formula, space group, functional, calculated band gap [eV], experiment
PdLi3O2F, "Pmmm, no. 47", r2SCAN meta-GGA, 1.93, -
PbIrTi6, "Pm-3, no. 200", r2SCAN meta-GGA, 0.00, -
KTaB2O6, Pmn21, r2SCAN+rVV10, 4.28, -
SnSrF4, "P4/nmm, no. 129", HSE06 hybrid DFT, 4.29, -
ZrTi2O6, P-31m, HSE06 hybrid DFT, 4.30, -
Ag2MgI4, I-42m, DD-r2SCANH with spin-orbit coupling, 4.08, -
TlAs4O6Br, "P6/mmm, no. 191", HSE06 hybrid DFT, 4.28, -
AgCl, "Pm-3m, no. 221", HSE06 hybrid DFT, 2.02, AgCl (Fm-3m): band gap = 3.33 eV (approximate)
Au3RbTe2, "P-3m1, no. 164", HSE06 hybrid DFT, 1.85, -
NbKO2F2, "P2_1/m, no. 11", r2SCAN+rVV10, 4.17, -
β-K2Te2, -, HSE06 hybrid DFT, 1.45, -
cubic BiNa3, -, HSE06 hybrid DFT, 0.18, "BiNa3 (P63/mmc): band gap = 0.36 eV (film, 1 layer, 5 K, scanning tunnelling spectroscopy)"
MgZnSi2O6, Pbca, HSE06 hybrid DFT, 5.96, -
GaTeCl, "P1, no. 1", HSE06 hybrid DFT, 3.35, -
BaAg2S2, "P-3m1, no. 164", r2SCAN+rVV10, 1.35, -
MoAsTe, P63/mmc, r2SCAN+D4, 0.73, -